Simulation summary

silicon disulfide [P-4m2], bands: hse06, direction: fastest, kelvin: 300, field: 100, length: 50; ensemble Monte Carlo (on r²SCAN's valleys corrected by HSE06); Monte Carlo electron mobility along the field: 250 cm2/V·s
digallium pentatelluride [Pnnm]; phonons at Γ and the response to a field (r²SCAN+rVV10); static dielectric constant used in AMSET: 28.5; effective POP energy: 16 meV
full-Heusler Fe2TiGe, temperature: 300, bands: hse06, carriers: electrons, doping: 19; phonons at Γ and the response to a field (r²SCAN); static dielectric constant used in AMSET: 52.9; effective POP energy: 47 meV
TaC [P63/mmc]; r²SCAN+rVV10; incompressibility: 336 GPa [measured: TaC (Fm-3m): bulk modulus = 330 GPa (298 K, isothermal)]
Ni2AlGe2 [P3m1]; r²SCAN+rVV10; formation energy from the elements: -0.26 eV/atom
In2B3Se3 [P-1]; r²SCAN; shear modulus: 5 GPa; E: 13 GPa
ordered Mg0.3Zn0.7 [P63/mmc]; r²SCAN; total magnetic moment per atom: 0.00 μB/atom
LuAgMgTe3 [R3m]; AMSET without the carriers' screening of phonons (r²SCAN's bands fitted to HSE06's, with spin-orbit coupling); ratio of POP to total scattering rate for electrons in the pristine crystal at T = 600 K: 94 %; ratio of the maximum n-type power factor along the best axis to the worst-axis power factor at the same carrier concentration (AMSET, 600 K): 5.8; peak n-type thermoelectric power factor S²σ at 600 K along the most favorable axis, from AMSET: 21.6 μW/(cm K²); AMSET n-type conductivity at 600 K for n = 10¹⁹ cm⁻³: 27 S/cm; μe (n = 10¹⁹ cm⁻³, 600 K, AMSET): 17 cm2/V·s
LiVN2(105) surface [I-42d]; r²SCAN; surface energy: 1.89 J m⁻²
Ca7(CN2)3F8 [C2/m]; r²SCANh; formation energy from the elements: -2.62 eV/atom
β-sodium gallate; r²SCAN; total magnetic moment per atom: 0.00 μB/atom
LuSc7O4 [R3m]; r²SCAN; maximum local magnetic moment: 0.15 Bohr magnetons; μ_0M_s: 0.00 T; magnitude of the spin polarisation P at the Fermi energy: 4 %; energy advantage of parallel spin alignment over the best alternative arrangement: 10 meV per magnetic atom
magnesium silicon nitride [Pna21]; HSE06; computed bandgap: 5.36 eV [measured: MgSiN2 (wurtzite-type superstructure, orthorhombic, Pna21): band gap = 5.6 eV (powder, X-ray absorption and emission spectroscopy)]
Li13Mg3Pd5Ge5Te3 [R3m]; r²SCAN+rVV10, for the best-conducting or the mean polarisation; ħω_p of the lowest plasmon (most conductive polarisation or polarisation average): 2.12 eV
Pt2CrSe2 [P2/c]; r²SCAN+rVV10; atomic volume: 19.9 Å³/atom
GdCo3Ni2 [P6/mmm]; r²SCAN; maximum local magnetic moment: 7.21 Bohr magnetons; μ_0M_s: 0.20 T; magnitude of the spin polarisation P at the Fermi energy: 74 %; energy advantage of parallel spin alignment over the best alternative arrangement: -45 meV per magnetic atom
KLiLu2O4 [R3m], compare: mixture; LDA against the same mixture relaxed again; ΔE_LDA vs. competing-phase mixture: 43 meV atom⁻¹
ZnBe5Pd2Te8 [P-4m2], temperature: 300; Boltzmann equation in PET-MAD, on a structure that the potential relaxed and DFT didn't; ratio of coherences' conductivity κC to total lattice thermal conductivity at 300 K (Boltzmann equation, machine-learned force field): 1.06 %; 4ph share of the total scattering rate of heat-carrying phonons at 300 K (phonon BTE with an ML potential): 9.1 %; phonon mean-free-path at a normalised accumulated thermal conductivity of 0.5 at 300 K (Peierls–Boltzmann equation, ML interatomic potential): 55.8 nm; aa component of the lattice thermal conductivity tensor at 300 K (phonon Boltzmann equation, ML interatomic potential): 16.38 W m-1 K-1; b-axis lattice thermal conductivity at 300 K (machine-learned interatomic potential, phonon BTE): 16.38 W m-1 K-1; lattice thermal conductivity κL in the c direction at 300 K from the phonon BTE with a machine learning interatomic potential: 4.30 W m-1 K-1
Cs3NiO3 [P21/c]; r²SCAN+U (remark: the magnetic order is undecided); maximum local magnetic moment: 1.84 Bohr magnetons; μ_0M_s: 0.00 T; energy advantage of parallel spin alignment over the best alternative arrangement: 0.0 meV per magnetic atom
TlTbTe2 [R-3m]; HSE06 (remark: 4f levels left out); computed bandgap: 0.96 eV
Be3WN4 [P-43m], temperature: 300; r²SCAN; maximum directional lattice thermal conductivity at 300 K from the Boltzmann transport equation with r2SCAN: 54.47 W m-1 K-1; lattice contribution to the thermal conductivity at 300 K (directional average, single isotope per element, r2SCAN + BTE): 55.84 W m-1 K-1; proportion of heat-carrying phonon scattering due to four-phonon interactions in an r2SCAN BTE calculation at 300 K: 3.3 %; thermal-conductivity-weighted median phonon mean free path at 300 K from r2SCAN BTE calculations: 149.2 nm; lattice contribution to the thermal conductivity along a at 300 K (Boltzmann transport, r2SCAN functional): 54.47 W m-1 K-1; component of the lattice thermal conductivity tensor along b at 300 K (DFT-r2SCAN, BTE): 54.47 W m-1 K-1
LaCu9Zn4 [I4/mcm]; r²SCAN; lowest principal value of ρe-ph at 300 K from the r2SCAN functional: 21.89 uOhm cm; resistivity ratio of the least conductive to the most conductive direction at the r2SCAN level: 1.20; electrical resistivity due to phonon scattering at 77 K, calculated with Ziman's formula and the r2SCAN functional: 4.58 uOhm cm; temperature coefficient of the phonon-limited resistivity at 300 K in r2SCAN: 0.351 % per K; τ_Drude (300 K, r2SCAN): 9.1 fs; ħω_p (r²SCAN): 4.68 eV
ScGa2RhO6 [P-1]; r²SCAN; crystallographic density Dx: 5.59 g cm⁻³; ΔE vs. competing phases: 31 meV atom⁻¹; cohesive energy: 5.43 eV/atom
LiMgAuAl2O5 [P21/m]; r²SCAN with independent particles and HSE06's gap, at 589 nm; birefringence at 589 nm (if below the direct band gap): 0.406; index of refraction at λ = 589 nm (if hν is below the direct bandgap): 2.31